Calculated properties

At the HSE06 level, TaMo2CrN2 in P4mm (remark: doubtful) shows a largest spin moment on one atom of 2.722 μB.
At the HSE12 level, Ba2RuAlO6 in Fm-3m (+3% shear strain between [110] and [001]) (remark: not the ground state) shows a largest spin moment on one atom of 1.814 μB, an energy relative to the unstrained cell of 4.821 meV/atom and a shear stress of 4.260 GPa.
At the AM05 level, manganese hexafluorotitanate (MnTiF6) in Fm-3m shows a largest spin moment on one atom of 4.538 μB.
Measurements on Fe (γ (fcc), Fm-3m) find an ordered moment of 0.7 μB (for Fe, approximate, metastable γ-Fe at low temperature). At the PBEsol+SOC level, A15 iron (remark: doubtful: the result may owe much to the strain of another method's geometry) shows a largest spin moment on one atom of 2.324 μB.
At the r²SCAN level, CoRu5 in P4/mmm (remark: doubtful) shows a largest spin moment on one atom of 1.870 μB.
According to PBEsol+SOC, RuMn2C6As6 in P-31m has a largest spin moment on one atom of 4.052 μB and a largest orbital moment on one atom, in size of 0.010 μB.
Experimentally, CoBaSO (orthorhombic, BaZnSO type, Cmcm) has an ordered moment of 2.75 μB (for Co, neutron powder diffraction). At the r²SCAN level, CoBaSO in P2_1/m shows a largest spin moment on one atom of 2.271 μB.
According to PBEsol+SOC, NiMgO2 in Pmmm has a largest spin moment on one atom of 1.239 μB and a largest orbital moment on one atom, in size of 0.117 μB.
According to PBE0, FeCaOTe in P2_1/m has a largest spin moment on one atom of 3.531 μB.
According to PBEsol, LiLu2RuO6 in P21/c has a largest spin moment on one atom of 1.892 μB.
Measurements on MnTe (NiAs type, P63/mmc) find an ordered moment of 5 μB (for Mn). According to TPSS, zinc-blende manganese telluride (remark: not the ground state) has a largest spin moment on one atom of 4.361 μB.
According to HSE06, MnF2Cl2 in P2/c (at 4.5 GPa) (remark: doubtful: differences from other cells or methods may come from unequal k-meshes, smearings or other settings) has a largest spin moment on one atom of 2.788 μB.
At the HSE06 level, FeCu2SiSe4 in Fmm2 shows a largest spin moment on one atom of 3.457 μB.
At the r²SCAN level, cobalt metaphosphate (CoP2O6) in P-31m (on the lattice of CoAs2O6) shows a largest spin moment on one atom of 2.736 μB.
In the lab, RuBr3 (BiI3-type honeycomb, R-3) shows an ordered moment of 0.74 μB (for Ru, 3 K, neutron powder diffraction). At the rVV10 level, ruthenium(III) bromide (RuBr3) in C2/m shows a largest spin moment on one atom of 0.749 μB.
In the lab, unstrained MnGa2Se4 (I-4) shows an ordered moment of 4.8 μB (for Mn, neutron powder diffraction at 4.2 and 3 K). According to B3LYP, defect chalcopyrite manganese gallium selenide (-2.4% biaxial strain in the (001) plane) has a largest spin moment on one atom of 4.497 μB, an energy relative to the unstrained cell of 4.591 meV/atom and a mean in-plane stress, positive in tension of -1.171 GPa.
According to HSE06, AlCdMnAgO4 in I-4 has a largest spin moment on one atom of 4.280 μB and an energy of mixing from AgCd2AlO4 and AgMn2AlO4 in the I-42m structure of -6.230 meV/atom.
According to r²SCAN, BiCr2AgF8 in I422 has a largest spin moment on one atom of 3.258 μB.
At the r2SCAN+SOC level, Ag3UO4 in I4/mmm shows a largest spin moment on one atom of 1.046 μB and a largest orbital moment on one atom, in size of 0.505 μB.
At the PBEsol+SOC level, Sc4NbV3Si4 in I-42m (remark: doubtful: the run may have ended in a false, metastable or unconverged electronic or spin state) shows a largest spin moment on one atom of 0.041 μB.
At the DD-RSH-CAM level, LiRuF6 in P312 (+2.4% biaxial strain in the (0001) plane) shows a largest spin moment on one atom of 2.113 μB.
At the HSE06 level, CoFrF6 in R-3 shows a largest spin moment on one atom of 1.722 μB.
At the HSE06 level, MoKCs2BrF5 in I4mm (+1.5% biaxial strain in the (001) plane) shows a largest spin moment on one atom of 1.976 μB, an energy relative to the unstrained cell of 1.174 meV/atom and a mean in-plane stress, positive in tension of 0.513 GPa.
According to r²SCAN, MoK2F5 in P4/mmm (remark: not the ground state; doubtful: two programs disagree under PBEsol) has a largest spin moment on one atom of 1.927 μB.
According to LDA+U, GaVF6 in R-3 (+0.75% biaxial strain in the (0001) plane) has a largest spin moment on one atom of 1.845 μB.
According to HSE06, FeLaF6 in Fm-3m (+1.6% biaxial strain in the (110) plane) has a largest spin moment on one atom of 4.295 μB, an energy relative to the unstrained cell of 3.636 meV/atom and a mean in-plane stress, positive in tension of 1.839 GPa.
At the MGGAC level, Bi2CuF8 in C2/m shows a largest spin moment on one atom of 0.826 μB.
At the HSE06 level, Cr2MnSe4 in P-1 shows a largest spin moment on one atom of 4.347 μB.
At the LAK level, PbRuTeO6 in P312 (-2% biaxial strain in the (0001) plane) shows a largest spin moment on one atom of 1.480 μB.
At the r²SCAN level, CoFeLa2O6 in R-3 shows a largest spin moment on one atom of 3.880 μB.
At the mBEEF level, V2HfO4 in I4_1/amd shows a largest spin moment on one atom of 2.431 μB.
At the HISS level, Bi2CeLi3 in P-3m1 shows a largest spin moment on one atom of 1.008 μB.